DFT results

| formula | symmetry | method | average volume per atom [Å3/atom] | experiment |
|---|---|---|---|---|
| zinc-blende indium monophosphide | - | PET-MAD-S 1.6 (machine-learned potential) | 25.7 | volume = 25.41 Å³/atom (diffraction) |
| Na2NiO2 | I4/mmm | PBE | 19.6 | Na2NiO2 (Cmc21): volume = 11.84 Å³/atom (diffraction) |